Calculated properties

According to PET-OMat-S (machine-learned potential), In incorporated on the Si sublattice in Ge3Si (P-4m2) (substituted fraction x = 1/16) has a substitutional energy of 0.64 eV. At the PET-MAD-S 1.6 (machine-learned potential) level, Mg4SeSTe2 (Pm) shows a formation energy per atom of -1.29 eV/atom. At the LDA level, gold monoselenide (C2/m) shows a shortest interatomic distance d_min of 2.461 Å. At the SevenNet-l3i5 (machine-learned potential) level, a (010)-oriented surface of HfTiSi2 (P21/m) (7.3 Å slab) shows a surface energy γ of 1.89 J/m2. According to PBE+D3(BJ), a 2D sheet of SnHgSe2 (Cm) (3-layer-thick film) has an electron effective mass of 0.25 mₑ. According to PBEsol, a (100)-oriented surface of YCu2Ge2 (I4/mmm) (6.0 Å slab) has a calculated bandgap of 0.00 eV. At the PBE level, cubic lanthanum oxyfluoride (F-43m) shows a formation energy per atom of -3.83 eV/atom. Measurements on LaOF (R-3m) find a formation enthalpy of -1211 kJ/mol, or -4.184 eV/atom (powder, 298 K, oxide melt drop solution calorimetry). At the r2SCAN+rVV10 level, Be10ZnCdO12 (P1) (remark: doubtful) shows a directionally averaged hole effective mass (harmonic mean) of 1.808 mₑ.